Calculated properties

TiTaC [P3m1]; PET-OMat-S (machine-learned potential); second-order elastic constant C44 53.60 GPa; ν_VRH 0.302; longitudinal sound speed in the polycrystalline material 5.461 km/s; transverse wave speed cT in a polycrystalline solid 2.909 km/s; Debye temperature from elastic constants 405.9 K
AgSbS2 [Pmmm], +0.8% biaxial strain in the (001) plane; DFT (PBEsol); density of states within about 0.2 eV of the Fermi energy 0.526 states/eV per atom; Fermi-surface average of vF 5.365 10⁵ m/s; energy difference ΔE with respect to the unstrained lattice 0.530 meV per atom; average of the two in-plane principal stresses (tension taken as positive) 0.464 GPa
AlAs, at the lattice parameters of AlP; DFT (PBEsol) (remark: without LO-TO splitting); top zone-centre optical mode 402 1/cm; vs experimental value: unstrained AlAs (zinc blende, F-43m): highest zone-centre phonon 363 cm⁻¹ (Raman)
Cs2RbMnF5 [P4/mbm]; r2SCAN meta-GGA; maximum atom-resolved spin moment 4.520 μB
ordered Ta0.4Nb0.6C [C2/m], at the lattice parameters of Ta2Nb3N5; TPSS; density of states within about 0.2 eV of the Fermi energy 0.321 states/eV per atom
MoZrN2 [P-6m2], at the lattice parameters of HfZrN2; WC; density of states within about 0.2 eV of the Fermi energy 0.667 states/eV per atom
TeSe5 [P2]; HSEsol; computed band gap 0.7 eV
HfTiO4 [P21], +0.8% biaxial strain in the (001) plane; DFT (PBEsol); unit cell dimension a 4.985 angstrom; b-axis lattice constant 5.074 angstrom; c-axis lattice parameter 5.087 angstrom; density 7.609 g/cc; average distance from each atom to its closest neighbor 1.989 angstrom; distance from hafnium to the closest atom in its first coordination shell 2.041 angstrom; vs experimental value: unstrained HfTiO4 (Pbcn): density 7.21 g/cm³
TiNbGe2 [Cmmm], -1% biaxial strain in the (001) plane; DFT (PBE); density of states within about 0.2 eV of the Fermi energy 0.555 states/eV per atom; Fermi-surface average of vF 4.107 10⁵ m/s; energy difference ΔE with respect to the unstrained lattice 1.728 meV per atom; average of the two in-plane principal stresses (tension taken as positive) -1.693 GPa
NiSi [Pmmn], +2.4% strain along the [010] axis, no transverse cell relaxation; PET-OMat-S (machine-learned potential) (remark: without LO-TO splitting); top zone-centre optical mode 413 1/cm; vs experimental value: NiSi (Pnma): highest zone-centre phonon 398 cm⁻¹ (film, Raman scattering at room temperature)
ordered AlP0.6As0.4 [R3m], at the lattice parameters of Ga5P3As2; r2SCAN meta-GGA; computed minimum vertical band gap 2.635 eV
TaAs2 [P6222]; DFT (PBEsol); density of states within about 0.2 eV of the Fermi energy 0.534 states/eV per atom